First-principles data

[AM05] BaNi2As2 in C2/m: average DOS within approximately ±0.2 eV of the Fermi level = 0.720 states/eV per atom
[RPBE] TiCo2Al in P4/mmm, -4.5% [001] uniaxial strain: average DOS within approximately ±0.2 eV of the Fermi level = 0.417 states/eV per atom, Fermi-surface average of vF = 3.313 10⁵ m/s, spin polarisation of the electronic states near the Fermi level = 51.47 %, maximum atom-resolved spin moment = 0.568 Bohr magnetons; vs observed: unstrained TiCo2Al (Fm-3m): ordered moment = 0.35 μB (for Co)
[PBE+D3(BJ)] GePb3 in P-4m2, at 3 GPa: average DOS within approximately ±0.2 eV of the Fermi level = 0.248 states/eV per atom
[DFT (LDA)] VCuBr2F in P2/m, P = 2.5 GPa: average DOS within approximately ±0.2 eV of the Fermi level = 0.512 states/eV per atom, spin polarisation of the electronic states near the Fermi level = 98.36 %, maximum atom-resolved spin moment = 2.920 Bohr magnetons
[DFT (LDA)] Ge2Ni2O5 in P-3m1: average DOS within approximately ±0.2 eV of the Fermi level = 0.734 states/eV per atom, spin polarisation of the electronic states near the Fermi level = -26.17 %, maximum atom-resolved spin moment = 0.842 Bohr magnetons
[MS2] C16 Zr2Ni in I4/mcm: average DOS within approximately ±0.2 eV of the Fermi level = 1.022 states/eV per atom
[DFT (PBEsol)] VNbC2 in R-3m: average DOS within approximately ±0.2 eV of the Fermi level = 0.495 states/eV per atom
[DFT (r2SCAN)] PtSn4 in Ccce, +1% (001) biaxial strain: average DOS within approximately ±0.2 eV of the Fermi level = 0.315 states/eV per atom, average in-plane normal stress (+ tensile, − compressive) = 1.203 GPa
[DFT (PBE)] InCuNiSn in F-43m: average DOS within approximately ±0.2 eV of the Fermi level = 0.500 states/eV per atom, Fermi-surface average of vF = 7.152 10⁵ m/s
[DFT (PBE)] YMg3Si2 in P6/mmm: average DOS within approximately ±0.2 eV of the Fermi level = 0.481 states/eV per atom
[DFT (PBEsol)] Hf2MoN3 in P-3m1, +2.4% (0001) biaxial strain: average DOS within approximately ±0.2 eV of the Fermi level = 0.492 states/eV per atom
[DFT (PBE)] Be2YNbSi2 in P-3m1, +2% (0001) biaxial strain: average DOS within approximately ±0.2 eV of the Fermi level = 0.224 states/eV per atom, strain-induced change in total energy = 10.26 meV/atom, average in-plane normal stress (+ tensile, − compressive) = 5.368 GPa
[DFT (PBEsol)] SnNbH4 in R-3m: average DOS within approximately ±0.2 eV of the Fermi level = 0.405 states/eV per atom
[DFT (PBE)] LaFeSe3 in Pm-3m, constrained to the LaFeS3 lattice: average DOS within approximately ±0.2 eV of the Fermi level = 0.978 states/eV per atom, spin polarisation of the electronic states near the Fermi level = -68.75 %, maximum atom-resolved spin moment = 2.061 Bohr magnetons
[WC] Pb2ZrTaO6 in P4/mmm, -2.25% (001) biaxial strain, out-of-plane dimension fixed: average DOS within approximately ±0.2 eV of the Fermi level = 0.408 states/eV per atom, strain-induced change in total energy = 21.10 meV/atom, average in-plane normal stress (+ tensile, − compressive) = -11.58 GPa
[DFT (PBEsol)] HfVO4 in Cmmm, +0.75% [001] uniaxial strain: average DOS within approximately ±0.2 eV of the Fermi level = 0.564 states/eV per atom, spin polarisation of the electronic states near the Fermi level = 99.99 %, maximum atom-resolved spin moment = 1.018 Bohr magnetons, strain-induced change in total energy = 0.454 meV/atom, uniaxial stress σ (positive in tension) = 2.251 GPa
[DFT (PBE)] Nd2PdO4 in I4/mmm (remark: doubtful): average DOS within approximately ±0.2 eV of the Fermi level = 0.484 states/eV per atom, spin polarisation of the electronic states near the Fermi level = 36.05 %
[DFT (LDA)] Li2ScTa in Pmm2, -0.75% [100] uniaxial strain (remark: doubtful: the average over energy may be far from the value at the Fermi level itself, and can even change the other way): average DOS within approximately ±0.2 eV of the Fermi level = 0.746 states/eV per atom
[MS2] MoNbCN in R3m, P = 12 GPa: average DOS within approximately ±0.2 eV of the Fermi level = 0.374 states/eV per atom, Fermi-surface average of vF = 5.412 10⁵ m/s
[DFT (PBE)] TiWN2 in R-3m, P = 3 GPa: average DOS within approximately ±0.2 eV of the Fermi level = 0.536 states/eV per atom
[MS2] ScBiFe2O6 in R3, nonmagnetic calculation: average DOS within approximately ±0.2 eV of the Fermi level = 0.556 states/eV per atom
[DFT (r2SCAN)] PbCdSeTe in Amm2, P = 2 GPa: average DOS within approximately ±0.2 eV of the Fermi level = 0.096 states/eV per atom
[DFT (LDA)] CrFeAs in P-62m (remark: not the ground state): average DOS within approximately ±0.2 eV of the Fermi level = 1.161 states/eV per atom, spin polarisation of the electronic states near the Fermi level = 32.26 %, maximum atom-resolved spin moment = 2.416 Bohr magnetons; vs observed: ordered moment = 0.89 μB (single crystal, for Cr, 2.5 K, single-crystal neutron diffraction)
[DFT (LDA)] TaWSe4 in P-6m2, +1.5% (0001) biaxial strain, out-of-plane dimension fixed: average DOS within approximately ±0.2 eV of the Fermi level = 0.429 states/eV per atom
[DFT (PBE)] Ti2ZrMoSi4 in Pm, under uniaxial strain of +3.6% in the [100] direction, other dimensions fixed: average DOS within approximately ±0.2 eV of the Fermi level = 0.570 states/eV per atom, strain-induced change in total energy = 17.03 meV/atom, uniaxial stress σ (positive in tension) = 9.543 GPa
[DFT (PBEsol)] Zr3Mo2N5 in R-3m, -1% biaxial strain in the (0001) plane: average DOS within approximately ±0.2 eV of the Fermi level = 0.467 states/eV per atom, strain-induced change in total energy = 3.038 meV/atom, average in-plane normal stress (+ tensile, − compressive) = -4.260 GPa
[DFT (PBEsol)] ordered Ba0.5Sr0.5MoO3 in P4/mmm, -3.6% (001) biaxial strain, out-of-plane dimension fixed: average DOS within approximately ±0.2 eV of the Fermi level = 0.313 states/eV per atom, average in-plane normal stress (+ tensile, − compressive) = -22.65 GPa
[BLYP] Ga in Cmce, -4.5% (001) biaxial strain: average DOS within approximately ±0.2 eV of the Fermi level = 0.312 states/eV per atom, strain-induced change in total energy = 19.13 meV/atom, average in-plane normal stress (+ tensile, − compressive) = -2.522 GPa
[DFT (PBE)] FeTi2S4 in C2/m: average DOS within approximately ±0.2 eV of the Fermi level = 0.550 states/eV per atom
[DFT (PBEsol)] Pb2TiMoO6 in Fm-3m: average DOS within approximately ±0.2 eV of the Fermi level = 0.395 states/eV per atom
[PW91] MnP-type PdSi in Pnma, +1.5% biaxial strain in the (001) plane: average DOS within approximately ±0.2 eV of the Fermi level = 0.246 states/eV per atom
[DFT (r2SCAN)] RhO2 in Fm-3m: average DOS within approximately ±0.2 eV of the Fermi level = 0.449 states/eV per atom, Fermi-surface average of vF = 4.645 10⁵ m/s